Within PBE+D4, a neutral V_Si center in 2H-SiC in P6₃mc, hexagonal (under +1.5% of biaxial strain in the (0001) plane, 36-atom cell, C-rich) (remark: doubtful: it includes the strain energy of another functional's geometry) is found to have a formation energy of 7.10 eV.
Within DFT (LDA), Mn3Ga in P63/mmc is found to have a volume of 10.9 Å³ per atom.
Within HSE06@PBE, ordered Mg₀.₅Cd₀.₅Te in R3m, rhombohedral is found to have a computed widest gap near the Fermi level of 2.005 eV and a computed gap between filled and empty levels of 2.005 eV.
ordered W₀.₅Mo₀.₅S₂ in C2/m, monoclinic was studied in TPSS (remark: doubtful: it includes the strain energy of another functional's geometry), where its formation energy equals -0.82 eV per atom.
Within AM05, wurtzite GaN in P63mc is found to have a volume of 11.3 Å³ per atom. Experimentally, it has a volume of 11.52 Å³/atom (diffraction).
Within DFT (PBE), VNb₃C₂N₂(112̄0) surface in P6̄m2, hexagonal (9.1 Å film) is found to have a density of states within about 0.2 eV of the Fermi level of 0.567 states/eV per atom.
A Br_Te center (next to 3 Mo) in MoZrTe₄ in P6̄m2, hexagonal (6.25% Br) was studied in rev-vdW-DF2, where its density of states within about 0.4 eV of the Fermi level equals 0.531 states/eV per atom.
In₃Ag₂Au₃Pd₄(010) surface in Imm2, orthorhombic (12.6 Å film) was studied in DFT (PBE), where its computed band gap equals 0.00 eV.
B1 KH(001) surface (16.8 Å film) was studied in r2SCAN+D3(BJ) (remark: doubtful: it includes the strain energy of another functional's geometry), where its surface energy equals 0.23 J/m².
Within DFT (PBEsol), Si₂GeN₄ in P2₁/m, monoclinic is found to have a computed widest gap near the Fermi level of 3.630 eV and a computed gap between filled and empty levels of 3.630 eV.
Within DFT (PBE), ordered Al₂Mg₀.₅Zn₀.₅O₄ in F4̄3m, cubic is found to have a mean electronic relative permittivity of 3.263, a long-wavelength refractive index (mean over directions) of 1.806 and a birefringence (extraordinary less ordinary index) of 0.000.
Within DFT (r2SCAN), a Cl_Te center in a sheet of HfTeS₂ (12.5% Cl) is found to have a density of states within about 0.4 eV of the Fermi level of 0.117 states/eV per atom.
IrTeSe in Cm, monoclinic was studied in DFT (r2SCAN), where its density equals 10.09 g/cm³, its mean distance to the nearest neighbour equals 2.551 Å, its lattice constant a equals 19.39 Å, its lattice constant b equals 3.904 Å, its lattice constant c equals 5.202 Å and its β of the conventional cell equals 90.16 °.
wolframite-type TaScO₄ was studied in RPBE, where its volume equals 12.1 Å³ per atom.
W₂TaSi₆(001) surface in Fmmm, orthorhombic (20.7 Å film) was studied in optB86b-vdW, where its work function equals 4.59 eV.
Within DFT (PBE), VTiSi₄ in P2/c, monoclinic is found to have a formation energy of -0.50 eV per atom.